DFT results

crystal  symmetry  experimental value  functional  remark  result
zinc-blende boron arsenide  -  highest zone-centre phonon = 697.7 cm⁻¹ (zinc blende, single crystal, Raman spectroscopy)  HSE06  without LO-TO splitting  highest phonon wavenumber at q = 0 (without LO–TO splitting) 720 cm^-1
intermetallic Pd₇Zn  I4/mmm  -  r2SCAN  -  formation energy -0.19 eV/atom